Simulation summary

rhombohedral ordered In0.5Ga1.5O3 (space group R3, no. 146), uniaxial strain ε = -2.25% along [0001] by HSE06@PBE → theoretical E_gap 3.82 eV; vs experimental value: In0.5Ga1.5O3 (alloy, monoclinic beta-Ga2O3 type (dominant), C2/m): band gap 4.55 eV (film)